At the r²SCAN shifted to the HSE06 gap level, In₆Sr₂RaO₁₂ in P-6 shows a n_⊥c (λ = 589 nm) of 2.03 and a RI at 589 nm (along c) of 2.07. According to HSE06 hybrid DFT, Mg₃Fe₃P₄O₁₆ in P1 has a size of the largest magnetic moment inside any iron atomic sphere of 3.38 μB. At the r2SCAN meta-GGA level, Pt₂LaCaSi₂ in P-3m1 shows a ΔH_f of -1.1 eV atom⁻¹. At the r2SCAN meta-GGA level, GaZn₂Ru in P2₁/m shows a plasma frequency ω_p of 3.94 eV, an rms Fermi velocity ⟨v_F²⟩^(1/2) of 5.72 ×10⁵ m/s, a figure of merit ρ_0λ of 18.9 ×10⁻¹⁶ Ω m², a minimum plasma frequency of 2.64 eV, a maximum plasma energy ħω_p of 5.22 eV and a ρλ along the most favorable axis of 11.5 ×10⁻¹⁶ Ω m². At the r2SCAN meta-GGA level, NbMn2Pt3 in P4/mmm shows a largest sphere-integrated spin magnetisation of 4.05 μB. At the r²SCAN+rVV10 level, AcNb6Cl18 in R-3 shows a net magnetization of 0.018 T. At the r2SCAN meta-GGA level, Fe₂P (diiron phosphide) in P-62m shows a (ρλ)_max (worst transport axis) of 28.6 ×10⁻¹⁶ Ω m² and a current spin polarisation P of 29 %. According to r2SCAN meta-GGA, Ru₃ZrRa₄O₁₂ in R-3m has an electric field gradient V_zz at Zr of 1.95 ×10²¹ V/m², a η of the EFG at Zr of 0.01, a magnitude of e²qQ/h at the Zr site of 8.30 MHz and a highest NQR transition frequency for Zr of 2.49 MHz. At the r²SCAN+U level, Mn₂CaO₄ in Pbcm shows a single-crystal elastic constant C11 of 198 GPa, a single-crystal elastic constant C12 of 56.9 GPa, a single-crystal elastic constant C13 of 62.9 GPa, a single-crystal elastic constant C22 of 220 GPa, a single-crystal elastic constant C23 of 104 GPa and a single-crystal elastic constant C33 of 313 GPa. At the r2SCAN meta-GGA level, PtRhNi₂W in P2₁/m shows a PDOS(E_F) of tungsten 5d orbitals per eV per atom of W of 0.61, a PDOS(E_F) of nickel 3d orbitals per eV per atom of Ni of 0.54, a PDOS(E_F) of rhodium 4d orbitals per eV per atom of Rh of 0.97 and a PDOS(E_F) of platinum 5d orbitals per eV per atom of Pt of 0.44. According to r2SCAN meta-GGA, LaAsP in P21/c has a formation energy relative to the convex hull of 29 meV atom⁻¹, an atomization energy per atom of 4.63 eV atom⁻¹ and a mass density of 5.59 g/cm^3. According to r2SCAN meta-GGA, Zn₂V in I4/mmm has a shear elastic modulus of 54.3 GPa, an E-modulus of 140 GPa, a Poisson's coefficient ν of 0.29, a mass density of 7.28 g/cm^3, an incompressibility K of 111 GPa and a universal anisotropy factor A_U of 4.0. At the r2SCAN meta-GGA level, AlIrNiSc in F-43m shows a bandgap calculated with spin–orbit coupling (SOC) of 0.00 eV. At the r2SCAN meta-GGA level, Ag3Mg4Mo6O24 in P-1 shows a single-crystal elastic constant C44 of 30.3 GPa, a single-crystal elastic constant C55 of 24.3 GPa, a single-crystal elastic constant C66 of 22.0 GPa, a single-crystal elastic constant C14 of -7.3 GPa, a single-crystal elastic constant C15 of -4.6 GPa and a single-crystal elastic constant C16 of -7.4 GPa. According to r²SCAN+U, SrUTaO6 in P-31c has a ΔH_f of -3.4 eV atom⁻¹. At the r2SCAN meta-GGA level, Ca₂RuO₄ (dicalcium ruthenate) in Pbca shows a largest sphere-integrated spin magnetisation of 1.10 μB, a splitting between spin-up and spin-down bands averaged over the top 1 eV of filled states of 0.001 eV, an average spin splitting in the lowest 1 eV of unoccupied states of 0.006 eV and a stabilization energy of the best altermagnetic state over the best competing magnetic state of 0.5 meV per magnetic atom. In the lab, it shows an ordered moment of 1.3 μB (for Ru, by neutron diffraction, on a powder).